Simulation summary

Calculations on rhombohedral lanthanum ferrite (R3̄c) (+2.4% biaxial strain in the (0001) plane) with r²SCAN yield a mean atomic volume of 13 Å3/atom. As measured, unstrained LaFeO3 (Pnma) has a volume of 12.10 Å³/atom (50 K, diffraction).

With r²SCAN, we obtain for HfRu₂Si₂ (hafnium ruthenium silicide) (I4/mmm) a lowest optical phonon frequency at Γ (imaginary shown as negative) of 85.49 cm⁻¹.

With GGA-PBEsol, we obtain for HfTiZnIn intermetallic (P4mm) (+2.4% biaxial strain in the (001) plane) a mean atomic volume of 18 Å3/atom.

Calculations on In2Al2NP3 (Pmm2) (-3% uniaxial strain along [010]) with HISS yield a mean atomic volume of 19 Å3/atom.

With PBEsol on HSE06 bands with spin–orbit coupling, we obtain for CdInPS (R3m) (+1.2% uniaxial strain along [0001]) a direction-averaged μe at 300 K of 1188 cm² V⁻¹ s⁻¹, an electron mobility along the stress direction at 300 K of 1185 cm² V⁻¹ s⁻¹, a μn (⊥ stress, avg., 300 K) of 1189 cm² V⁻¹ s⁻¹, a one-third of the trace of the hole mobility tensor at 300 K of 97.07 cm² V⁻¹ s⁻¹, a hole mobility along the stress direction at 300 K of 26.16 cm² V⁻¹ s⁻¹ and a μp (⊥ stress, avg., 300 K) of 132.5 cm² V⁻¹ s⁻¹.

With r²SCAN, we obtain for AgAlO₂ (silver aluminate) (P6₃/mmc) (+1% uniaxial strain along [0001]) a cell length a of 2.875 Å, a lattice parameter c of 12.38 Å, a D_calc of 6.249 g/cm^3, a mean nearest-neighbour distance of 1.973 Å, a shortest bond length from Al to its first coordination sphere of 1.920 Å and a longest Al–X distance (X = first-shell neighbor) of 1.920 Å. As measured, unstrained AgAlO2 (P63/mmc) has a = 2.896, c = 12.219 Å (diffraction).

With SevenNet-l3i5 (machine-learned potential), we obtain for Nb₃WO₈ (niobium tungsten oxide) (Pm3̄m) a mean atomic volume of 11 Å3/atom.

Calculations on 3C-silicon carbide (F4̄3m) with r²SCAN yield an incompressibility of 227 GPa. As measured, SiC (F-43m) has a bulk modulus of 227 GPa (3C, Raman).